1. C8H6S2 [P21/c, no. 14], under +3.6% shear between [001] and [010]: CAM-B3LYP calculated Eg^dir 6.257 eV
2. ordered NbCo2Al0.5Ga0.5 [P4/mmm, no. 123], P4/mmm-ordered, unlike-pair fraction 100%: PBEsol average volume per atom 13 Å3/atom
3. AsBaHMg [P4/nmm, no. 129]: PBEsol (remark: without LO-TO splitting) ω_max(Γ) 807 cm⁻¹
4. GeHf [Immm, no. 71], in the TaGe lattice: BLYP N(E) within ~0.2 eV of EF 0.916 states/eV per atom, Fermi velocity averaged over the Fermi surface 3.673 10⁵ m/s
5. rhombohedral indium monoselenide: GW (G₀W₀@r2SCAN) calculated Eg^dir 1.417 eV; vs observed: smallest direct gap 1.35 eV (rhombohedral)
6. VAl8 [I4/mmm]: PBEsol average volume per atom 16 Å3/atom
7. PdSeTe [Pmn21, no. 31]: SCAN+rVV10 average volume per atom 23 Å3/atom
8. Mn3Co3Ni2 [Immm], +3% biaxial strain in the (100) plane, other dimensions held: HSE12s calculated energy band gap 0.0 eV
9. Ba3LaTa4Ir4 [I4mm]: PBEsol N(E) within ~0.4 eV of EF 0.902 states/eV per atom
10. SSeTi [I212121, no. 24], +2% strain applied along the [010] axis: GFN1-xTB (tight binding) (remark: doubtful: it relaxed to a cell whose proportions differ from the given one's by over 8%) average electron effective mass 2.95 mₑ
11. CSi3Sn6 [I-4m2, no. 119]: PET-OMat-S (machine-learned potential) enthalpy of formation 0.4 eV/atom
12. CaS2Sn [P4/mmm, no. 123]: PET-OMat-S (machine-learned potential) Hill-averaged shear modulus GH 30.53 GPa, Young's modulus (Voigt–Reuss–Hill average) 77.21 GPa, energy relative to the P21/m phase -3.99 meV atom⁻¹, Poisson's ratio (Voigt–Reuss–Hill average) 0.264, aggregate compressional wave velocity VP 5.006 km s⁻¹, S-wave velocity of the polycrystalline material 2.833 km s⁻¹
13. Mg5Cd3 [Cmmm]: r²SCAN enthalpy of formation -0.1 eV/atom
14. Ca2PtRh3 [R-3m, no. 166]: PBEsol lowest zone-centre optic mode frequency (negative when imaginary) 91.51 cm⁻¹
15. Sc8SnPb3N2 [Amm2]: HSE06 calculated energy band gap 0.0 eV
16. Ag2Al [Cmmm], +0.5% uniaxial strain along [010]: EAM (force field) (remark: doubtful: it relaxed to a cell whose proportions differ from the given one's by over 8%) average volume per atom 17 Å3/atom
17. C4HfMoSi2 [P3m1, no. 156]: PBEsol average volume per atom 12 Å3/atom
18. F3K3O3Te [R3, no. 146], -1.5% equibiaxial strain in (0001): HSE06 average volume per atom 17 Å3/atom
19. MgPtRh6 [C2/m, no. 12], in the MgRh6Ni lattice: PBEsol (remark: doubtful: the average over energy may be far from the value at the Fermi level itself, and can even change the other way) N(E) within ~0.2 eV of EF 1.119 states/eV per atom
20. Cl6LiNa2Ti [P-3m1, no. 164]: r²SCAN enthalpy of formation -1.9 eV/atom
21. AlCuGaY [Cmc21, no. 36]: HSE06 calculated energy band gap 0.0 eV
22. uranyl chloride (UO2Cl2) [R-3m, no. 166]: TASK (remark: doubtful) directionally averaged hole effective mass (harmonic mean) 1.993 mₑ
23. Mg3Gd2Co2 [C2/m]: MACE-MPA-0 (machine-learned potential) Hill-averaged shear modulus GH 22.03 GPa, Young's modulus (Voigt–Reuss–Hill average) 57.95 GPa, Poisson's ratio (Voigt–Reuss–Hill average) 0.315, aggregate compressional wave velocity VP 3.797 km s⁻¹, S-wave velocity of the polycrystalline material 1.972 km s⁻¹, Debye temperature derived from elastic moduli 237.6 K
24. tetragonal yttrium dicarbide [I4/mmm, no. 139]: r²SCAN average volume per atom 14 Å3/atom; vs observed: volume 13.95 Å³/atom (diffraction)